[vdW-DF] Hf2GeS4Se2 in No. 8: calculated E_gap = 0.27 eV
[HSE06] lanthanum vanadate in No. 125, pressure: 3 GPa: calculated E_gap = 4.07 eV [expt.: LaVO4 (monoclinic monazite, P21/c) at ambient pressure: band gap 3.4 eV (powder, 300 K, diffuse reflectance)]
[HSE06] CaAg2Se2 in No. 139, at the lattice parameters of SrAg2Se2: calculated E_gap = 0.83 eV
[r²SCAN0] LiLu2AuO2Te2 in No. 115: calculated E_gap = 2.01 eV